DFT results

| crystal | space group | functional | mean atomic volume [Å³ per atom] | expt. |
|---|---|---|---|---|
| MgAs4 | P21/c | r2SCAN+rVV10 | 23.1 | MgAs4 (P41212): volume 22.91 Å³/atom (diffraction) |
| FeSr4O5 | Pmmm, orthorhombic | r2SCAN+rVV10 | 15.7 | - |
| InAuCa | Pnma, orthorhombic | PBE | 24.6 | volume 23.72 Å³/atom (diffraction) |
| BeW2B2 | P4/mbm, tetragonal | r2SCAN | 10.0 | - |
| BaIn2Sb2 | P63/mmc | r2SCAN+rVV10 | 35.3 | - |
| (H3O)AsO3 | P21 | r2SCAN | 12.6 | - |
| PtSc3O | Pm-3m, cubic | PBE | 16.3 | - |
| HoCuS2 | Pnma | r2SCAN | 20.4 | volume 20.76 Å³/atom (diffraction) |
| FeNaF3 | Cmcm, orthorhombic | PBE | 12.3 | volume 11.95 Å³/atom (300 K, diffraction) |
| Rb2OsO4 | I4/mmm | r2SCAN | 15.5 | - |
| Hf3Ti2Ir3 | P63/mcm | r2SCAN | 17.5 | - |
| HfGeTe | P4/nmm | r2SCAN | 21.5 | volume 21.22 Å³/atom (diffraction) |